DFT results

Task: estimate the DFT (PBE) result for tetragonal ZrGeTe (P4/nmm, No. 129).
Answer: unit-cell edge length a 3.893 Å and lattice parameter c 8.706 Å
When ZrGeTe (P4/nmm) is measured, a = 3.866, c = 8.599 Å (diffraction).

Q: What does DFT (PBE) give for a (010)-oriented FeB-type YNi surface (Pnma, No. 62) (4.1 Å thick) (remark: doubtful: it includes the strain energy of another functional's geometry)?
A: The specific surface energy is 1.21 J m-2.

Task: estimate the HSEsol result for an ultrathin sheet of monoclinic CaCdI₄ (P2/m, No. 10) (number of layers: 4).
Answer: calculated bandgap 3.24 eV

Task: estimate the DFT (PBE) result for the Pt_Pd defect in C11b HfPd₂ (1 out of 18).
Answer: density of electronic states g(E) within roughly 0.4 eV on either side of the Fermi level 0.538 states/eV per atom

Q: What does DFT (PBEsol) give for a (112̄0)-oriented trigonal SrMgCuSb₂ surface (P3m1, No. 156) (6.7 Å thick)?
A: The average nearest-neighbor distance is 2.735 Å, the geometric slab thickness excluding atomic radii is 5.152 Å and the minimum interatomic distance is 2.570 Å.

Task: estimate the DFT (PBEsol) result for monoclinic MnCoBi₄ (P2/m, No. 10).
Answer: density of electronic states g(E) within roughly 0.4 eV on either side of the Fermi level 0.667 states/eV per atom, spin polarisation in the vicinity of the Fermi level -9.52 % and maximum atom-resolved spin moment 3.638 μ_B

Q: What does SevenNet-0+D3(BJ) (machine-learned potential) give for zinc-blende GaSb (F-43m)?
A: The average volume per atom is 28.8 Å³/atom.

Task: estimate the SCAN result for the neutral Va_As defect (next to 1 As, 2 Os and 1 Ru) in monoclinic OsRuAs₄ (P2/m, No. 10) (supercell size: 24 atoms, reference: pure elements) (remark: doubtful: it includes the strain energy of another functional's geometry).
Answer: formation energy E_f 3.71 eV

Q: What does HSE06 hybrid DFT give for a (110) film of AlAs (about 14 Å thick)?
A: The E_vac − E_VBM is 5.79 eV.

Q: What does HSE06@PBE give for the (100) surface of SnSi3 (P2/m) (11.4 Å film, hydrogen-capped)?
A: The calculated bandgap is 1.15 eV.

Q: What does DFT (PBE) give for tetragonal Ba₂SbVO₆ (P4/mmm, No. 123)?
A: The unit-cell edge length a is 4.082 Å and the lattice parameter c is 8.286 Å.

Task: estimate the PET-MAD-S 1.6 (machine-learned potential) result for a (101̄0)-oriented hexagonal TaN surface (P6̄2m, No. 189) (16.6 Å thick).
Answer: specific surface energy 2.86 J m-2

Q: What does SevenNet-l3i5 (machine-learned potential) give for the neutral Va_N defect (site 3 of 6) in trigonal Hf₂TiNb₃N₆ (P3m1, No. 156) (supercell size: 48 atoms, reference: pure elements)?
A: The formation energy E_f is 2.10 eV.

Q: What does DFT (PBEsol) give for a (101)-oriented tetragonal Fe₂B surface (I4/mcm, No. 140) (8.0 Å thick)?
A: The specific surface energy is 3.13 J m-2.

Q: What does DFT (PBEsol) give for a (100)-oriented monoclinic CoCu₄ surface (C2/m, No. 12) (14.6 Å thick)?
A: The density of electronic states g(E) within roughly 0.2 eV on either side of the Fermi level is 0.788 states/eV per atom, the spin polarisation in the vicinity of the Fermi level is -56.79 % and the maximum atom-resolved spin moment is 1.576 μ_B.

Q: What does DFT-LDA give for an ultrathin sheet of orthorhombic LaTe₃ (Cmcm, No. 63) (number of layers: 2) (remark: doubtful)?
A: The energy of cleavage is 0.34 J m-2.

Q: What does MACE-MPA-0+D3(BJ) (machine-learned potential) give for a (010)-oriented monoclinic ordered Hf₀.₅Ti₀.₅O₂ surface (Pc, No. 7) (9.8 Å thick)?
A: The specific surface energy is 1.09 J m-2.

Q: What does r2SCAN meta-GGA give for trigonal Sr₃Zr₂RuO₉ (P3̄m1, No. 164)?
A: The average volume per atom is 13.5 Å³/atom.

Task: estimate the DFT (PBE) result for the As_P defect in zinc blende AlP (1 out of 16).
Answer: substitution energy E_sub 0.33 eV

Task: estimate the HSE06@PBE result for 2H-SiC (P63mc).
Answer: calculated direct band gap 5.041 eV
In the lab, SiC (cubic, F-43m) shows a smallest direct gap of 6.0 eV (300 K).

Q: What does r2SCAN meta-GGA give for a (010)-oriented marcasite-type NiSb₂ surface (6.4 Å thick) (remark: doubtful: it includes the strain energy of another functional's geometry)?
A: The specific surface energy is 0.91 J m-2.

Task: estimate the LAK result for hexagonal LaPt₅ (P6/mmm, No. 191).
Answer: density of electronic states g(E) within roughly 0.4 eV on either side of the Fermi level 0.628 states/eV per atom

Task: estimate the DFT (PBEsol) result for the (11-20) surface of PbCdSSe (R3m) (8.1 Å film).
Answer: specific surface energy 0.36 J m-2

Task: estimate the r2SCAN meta-GGA result for the P_C defect (site 2 of 3) in rhombohedral Ti₈C₅ (R3̄m, No. 166) (1 out of 10).
Answer: density of electronic states g(E) within roughly 0.4 eV on either side of the Fermi level 0.466 states/eV per atom

Q: What does revTPSS give for monoclinic Sn₂Ge₃Se₂S₃ (Cm, No. 8) (remark: doubtful: the gap is so narrow that the bands may be inverted)?
A: The orientationally averaged effective hole mass (harmonic average) is 0.142 mₑ.

Task: estimate the rev-vdW-DF2 result for a (110)-oriented fcc Ag surface (8.6 Å thick) (remark: doubtful: it includes the strain energy of another functional's geometry).
Answer: specific surface energy 1.19 J m-2
In the lab, Ag (Fm-3m) shows a mean surface energy of 1.14 J/m² (crystal-vapor).

Q: What does r2SCAN meta-GGA give for Zr2W2C3 (R3m)?
A: The density of electronic states g(E) within roughly 0.4 eV on either side of the Fermi level is 0.369 states/eV per atom.

Q: What does PBE+D3(BJ) give for the neutral Oᵢ defect in trigonal Se (P3₁21, No. 152) (periodic cell with 27 atoms)?
A: The largest displacement of a host atom is 0.417 Å.

Q: What does r2SCAN meta-GGA give for a (010)-oriented monoclinic ordered In₀.₇₅Ga₀.₂₅P surface (Cm, No. 8) (10.2 Å thick)?
A: The E_vac − E_VBM is 5.43 eV.

Task: estimate the DFT (PBE) result for a (111)-oriented cubic Mn₃Ge surface (Pm3̄m, No. 221) (8.3 Å thick).
Answer: calculated bandgap 0.00 eV
In the lab, bulk Mn3Ge (phase not stated) shows a band gap of 0 eV (a metal, no gap).

Q: What does r2SCAN meta-GGA give for orthorhombic CaHg (Cmmm, No. 65) (ε_biaxial = +1%, strain plane (110))?
A: The density of electronic states g(E) within roughly 0.4 eV on either side of the Fermi level is 0.561 states/eV per atom.

Task: estimate the PBEsol+D3(BJ) result for an ultrathin sheet of trigonal MgCd₂Cl₆ (P3̄1m, No. 162) (1-layer).
Answer: conduction band minimum below the vacuum level 3.84 eV